Ti3Fe2Pd, slab cut parallel to the (110) plane, thickness t ≈ 8 Å (ordered-cell indices), Mn substitution at the outermost Fe sites by HSE => WF 4.5 eV
Ag2CuSn (P4/mmm) by TM => near-Fermi-level density of states (DOS, window half-width ≈ 0.4 eV) 0.314 states/eV per atom
Ta5Mo (C2/m), (100) facet, slab thickness = 14.7 Å by r2SCAN+SOC => near-Fermi-level density of states (DOS, window half-width ≈ 0.2 eV) 0.862 states/eV per atom
PdPtNi3 (Pm) by GGA-PBEsol => average volume per atom 12 Å³/atom
Hf3Zr3CN3 (P1) by r²SCAN => near-Fermi-level density of states (DOS, window half-width ≈ 0.4 eV) 0.511 states/eV per atom
Sr2Ca6Ir (Fm-3m) by r²SCAN => enthalpy of formation -0.2 eV atom⁻¹
Nb2Ir2GaSb (I-42d) by PBE0 => calculated energy gap 1.6 eV
VMoF6 (R-3) by HSE => largest on-site spin moment 2.002 μB
Pb3SeTe2 (P4/nmm), (100) facet, slab thickness = 11.3 Å by SCAN+rVV10 => calculated energy gap 0.7 eV
La2AuGe (P21/m), neutral Ge vacancy, 32-atom cell, from the pure elements by GGA-PBEsol => defect formation energy 2.2 eV
La2OSe2 (Cmc21), (110) facet, slab thickness = 16.1 Å by PBEsol+D3(BJ) => electron affinity 3.3 eV
ZnGaAsS (R3m), (11-20) facet, slab thickness = 17.6 Å by HSE => calculated Eg (direct) 2.158 eV
Zr3MoN6 (Cmc21) by GGA-PBEsol => average volume per atom 12 Å³/atom
Pd9Cu2Zn (P4/mmm) by r2SCAN+rVV10 => near-Fermi-level density of states (DOS, window half-width ≈ 0.4 eV) 0.846 states/eV per atom
Cs3RbGd4Se8 (R-3m) by GGA-PBEsol => enthalpy of formation -1.7 eV atom⁻¹
CrIrCo2 (Cmcm) by r²SCAN (remark: doubtful) => net magnetic moment μ 0.2 μ_B/atom
Sn3Ge3Se2Te4 (P1) by rVV10 => a 4.328 angstrom, cell length b 7.513 angstrom, unit cell dimension c 11.94 angstrom
NbNi4Al5 (P4/mmm) by r²SCAN => calculated energy gap 0.0 eV
lithium metaniobate (LiNbO3) (Pm), substitutional Re impurity at the Nb site (ReNb), substitution level 1/6 by r²SCAN (remark: doubtful: two programs disagree under PBEsol) => substitution energy E_sub 5.3 eV
Sc2SnN (R-3m), (11-20) facet, slab thickness = 8.2 Å by GGA-PBEsol => WF 3.4 eV
CdSe (P42/mnm) by HSE => average volume per atom 31 Å³/atom [experimental value: CdSe (P63mc): volume 28.05 Å³/atom (diffraction)]
Ga6AlN7 (R3m), substitutional Si impurity at the N site (SiN) (site 1 of 7), doped with 4.76% silicon by DFT-LDA (remark: doubtful: the moment doesn't fit the electron count, so bands are partly filled on this k-mesh) => total magnetic moment per cell 0.750 μB, largest on-site spin moment 0.264 μB
Pb4SnS3Se2 (Imm2) by r²SCAN => a 4.254 angstrom, cell length b 6.042 angstrom, unit cell dimension c 21.32 angstrom
FeCo3Ga4 (P4/mmm), substitutional Al impurity at the Ga site (AlGa) (next to 4 Co and 4 Fe), doped with 12.5% aluminum by r2SCAN+rVV10 (remark: doubtful: it relaxed to a cell whose proportions differ from the given one's by over 8%) => near-Fermi-level density of states (DOS, window half-width ≈ 0.4 eV) 0.471 states/eV per atom, spin polarization P close to the Fermi level -11.62 %, total magnetic moment per cell 5.793 μB, largest on-site spin moment 2.572 μB
Co3CuAl2 (P4mm), (110) facet, slab thickness = 5.9 Å by HISS => calculated energy gap 0.0 eV
Hf4ZrSe6Te4 (P3m1), neutral O in an interstitial position (O_i), 45-site supercell, all Δμ = 0 relative to the elemental phases by SCAN+rVV10 (remark: doubtful: it includes the strain energy of another functional's geometry) => defect formation energy -2.7 eV
Ba4PdAg3 (Pmm2), substitutional Au impurity at the Pd site (AuPd), substitution level 1/4 by rev-vdW-DF2 => near-Fermi-level density of states (DOS, window half-width ≈ 0.4 eV) 0.677 states/eV per atom
BaTiV2O8 (P-3m1), (10-10) surface, 9.5 Å film by GGA-PBEsol => E_surf 1.1 J/m2
FrRbK2BrCl3 (Pm) by r²SCAN => shear modulus (VRH average) 7.86 GPa, aggregate Young's modulus Y (VRH) 20.29 GPa, mixing enthalpy with respect to P2/m FrRbK2Cl4 and P2/m FrRbK2Br4 1.465 meV per atom, Poisson's ratio (Voigt–Reuss–Hill average) 0.290, polycrystalline longitudinal elastic wave velocity vl 2.879 km/s, vt (polycrystal) 1.566 km/s
AuAg4In (P3m1), (11-20) facet, slab thickness = 5.9 Å by HSEsol (remark: doubtful: it includes the strain energy of another functional's geometry) => E_surf 0.9 J/m2
Na4Zn2TiSnS2Se6 (Cm) by SCAN => calculated energy gap 1.0 eV
Zr3NbN4 (R-3m), substitutional Ta impurity at the Nb site (TaNb), substitution level 1/4 by r2SCAN+SOC => near-Fermi-level density of states (DOS, window half-width ≈ 0.4 eV) 0.352 states/eV per atom